First-principles data

Q: What does r2SCAN give for D03 AlCu3 (P = 5 GPa)?
A: The DOS near EF (about ±0.2 eV) is 0.253 states/eV per atom, the average vF is 12.22 10⁵ m/s, the direction-averaged ωp is 9.381 eV and the mean ρ0 × λ over crystal directions is 6.993 10⁻¹⁶ Ω m².

Task: estimate the r2SCAN result for Hg2Ca [P6/mmm].
Answer: DOS near EF (about ±0.2 eV) 0.450 states/eV per atom and average vF 6.496 10⁵ m/s

Task: estimate the r2SCAN result for Ti2AlC MAX phase [P63/mmc] (+2% biaxial strain in the (0001) plane).
Answer: DOS near EF (about ±0.2 eV) 0.318 states/eV per atom, elastic strain energy 12.01 meV/atom and average in-plane stress (tensile positive) 6.740 GPa

Q: What does LDA (VWN) give for A15 CoV3 (remark: doubtful)?
A: The DOS near EF (about ±0.2 eV) is 0.784 states/eV per atom.

Task: estimate the r2SCAN result for NiAs-type SnIr (under biaxial strain of -0.8% in the (0001) plane).
Answer: DOS near EF (about ±0.2 eV) 0.357 states/eV per atom, average vF 8.689 10⁵ m/s, direction-averaged ωp 6.529 eV, in-plane Drude plasma frequency 7.070 eV, bare c-axis plasma frequency ωp,c 5.284 eV and mean ρ0 × λ over crystal directions 11.10 10⁻¹⁶ Ω m²

Q: What does r2SCAN give for hexagonal close-packed Y?
A: The DOS near EF (about ±0.2 eV) is 1.861 states/eV per atom and the average vF is 2.807 10⁵ m/s.

Task: estimate the SCAN result for CuAu I.
Answer: DOS near EF (about ±0.2 eV) 0.262 states/eV per atom and average vF 10.00 10⁵ m/s

Task: estimate the revTPSS result for L12 ScAl3 [Pm-3m].
Answer: DOS near EF (about ±0.2 eV) 0.315 states/eV per atom and average vF 7.580 10⁵ m/s

Task: estimate the LDA result for In2BP2As [I-4m2].
Answer: DOS near EF (about ±0.2 eV) 0.065 states/eV per atom, VRH shear modulus G 34.69 GPa, modulus of elasticity (Hill average) 91.69 GPa, elastic stiffness c11 124.2 GPa, elastic stiffness c12 56.36 GPa and elastic stiffness c13 66.60 GPa

Task: estimate the optB88-vdW result for ordered Ta0.5Nb0.5P [P4/mmm].
Answer: DOS near EF (about ±0.2 eV) 0.738 states/eV per atom

Task: estimate the PBEsol result for Pt2AgTi [P-6m2] (keeping the TiAgAl2 lattice).
Answer: DOS near EF (about ±0.2 eV) 0.792 states/eV per atom, average vF 4.431 10⁵ m/s, spin polarization near the Fermi level -5.32 %, largest local magnetic moment (spin contribution) 0.347 Bohr magnetons, direction-averaged ωp 5.760 eV and in-plane Drude plasma frequency 6.701 eV

Q: What does PBE give for AlNaGe [P4/nmm]?
A: The DOS near EF (about ±0.2 eV) is 0.142 states/eV per atom.

Task: estimate the PBEsol result for fcc Ca [Fm-3m].
Answer: DOS near EF (about ±0.2 eV) 1.291 states/eV per atom, average vF 3.660 10⁵ m/s, direction-averaged ωp 4.109 eV and mean ρ0 × λ over crystal directions 11.81 10⁻¹⁶ Ω m²

Task: estimate the LDA result for RuW3 [Pm-3m].
Answer: DOS near EF (about ±0.2 eV) 0.946 states/eV per atom and average vF 6.069 10⁵ m/s

Q: What does LDA give for MgCNi3 [Pm-3m]?
A: The DOS near EF (about ±0.2 eV) is 0.841 states/eV per atom.

Task: estimate the r2SCAN result for AlB2-type ZrB2.
Answer: DOS near EF (about ±0.2 eV) 0.100 states/eV per atom, direction-averaged ωp 4.513 eV, in-plane Drude plasma frequency 4.568 eV, bare c-axis plasma frequency ωp,c 4.401 eV, mean ρ0 × λ over crystal directions 23.13 10⁻¹⁶ Ω m² and resistivity–mean free path product in the basal plane 22.52 10⁻¹⁶ Ω m²

Task: estimate the LDA result for TlSe-type InTlTe2 (keeping the TlInSe2 lattice).
Answer: DOS near EF (about ±0.2 eV) 0.081 states/eV per atom

Task: estimate the LDA result for face-centered cubic Al.
Answer: DOS near EF (about ±0.2 eV) 0.392 states/eV per atom, average vF 15.13 10⁵ m/s, direction-averaged ωp 12.59 eV and mean ρ0 × λ over crystal directions 4.932 10⁻¹⁶ Ω m²
In experiments on Al (Fm-3m), the plasma energy is 14.9 eV and the product of resistivity and mean free path is 7.6 10⁻¹⁶ Ω m² (single crystal, by Fuchs' model, residual resistivity against thickness).

Q: What does AM05 give for TiNbCN [P3m1]?
A: The DOS near EF (about ±0.2 eV) is 0.452 states/eV per atom and the average vF is 3.281 10⁵ m/s.

Task: estimate the PBEsol result for NbC [P63/mmc].
Answer: DOS near EF (about ±0.2 eV) 0.480 states/eV per atom, VRH shear modulus G 147.9 GPa, modulus of elasticity (Hill average) 383.8 GPa, elastic stiffness c11 564.4 GPa, elastic stiffness c12 176.6 GPa and elastic stiffness c13 198.8 GPa
Experiment gives NbC (B1, Fm-3m) a shear modulus of 188 GPa (300 K). Experiment gives NbC (Fm-3m) a Young's modulus of 580 GPa.

Q: What does PBEsol give for B2 AgLi?
A: The DOS near EF (about ±0.2 eV) is 0.303 states/eV per atom.

Q: What does r²SCAN+SOC give for NbHfC [R3m]?
A: The DOS near EF (about ±0.2 eV) is 0.624 states/eV per atom and the average vF is 4.038 10⁵ m/s.

Task: estimate the LDA result for A15 V3Sn [Pm-3n].
Answer: DOS near EF (about ±0.2 eV) 1.471 states/eV per atom

Q: What does r2SCAN give for GaPd2Sc [Fm-3m]?
A: The DOS near EF (about ±0.2 eV) is 0.456 states/eV per atom and the average vF is 6.663 10⁵ m/s.

Task: estimate the PBEsol result for B1 ScN (P = 3 GPa).
Answer: DOS near EF (about ±0.2 eV) 0.032 states/eV per atom, VRH shear modulus G 172.2 GPa, modulus of elasticity (Hill average) 412.1 GPa, elastic stiffness c11 457.4 GPa, elastic stiffness c12 110.8 GPa and elastic stiffness c44 171.4 GPa

Q: What does PBEsol give for MoHfN [P3m1]?
A: The DOS near EF (about ±0.2 eV) is 0.304 states/eV per atom, the average vF is 5.825 10⁵ m/s, the VRH shear modulus G is 127.6 GPa, the modulus of elasticity (Hill average) is 325.1 GPa, the elastic stiffness c11 is 442.2 GPa and the elastic stiffness c12 is 114.1 GPa.

Task: estimate the PBEsol result for body-centered cubic Nb.
Answer: DOS near EF (about ±0.2 eV) 1.495 states/eV per atom, average vF 5.695 10⁵ m/s, direction-averaged ωp 9.383 eV and mean ρ0 × λ over crystal directions 3.853 10⁻¹⁶ Ω m²
Measurements on it find a plasma energy of 7.91 eV (from infrared Drude fit, optical) and a product of resistivity and mean free path of 3.7 10⁻¹⁶ Ω m² (the empirical constant of Goodman and Kuhn).

Task: estimate the LDA result for A15 V3Au [Pm-3n].
Answer: DOS near EF (about ±0.2 eV) 1.724 states/eV per atom

Task: estimate the PBE result for MAX-phase Ti2CGe.
Answer: DOS near EF (about ±0.2 eV) 0.411 states/eV per atom

Q: What does LDA give for anti-CdI2-type Ti2O?
A: The DOS near EF (about ±0.2 eV) is 0.363 states/eV per atom and the average vF is 3.535 10⁵ m/s.

Task: estimate the LDA result for YGa2ScN4 [Cmmm].
Answer: DOS near EF (about ±0.2 eV) 0.108 states/eV per atom

Task: estimate the AM05 result for L12 InAg3.
Answer: DOS near EF (about ±0.2 eV) 0.290 states/eV per atom and average vF 12.46 10⁵ m/s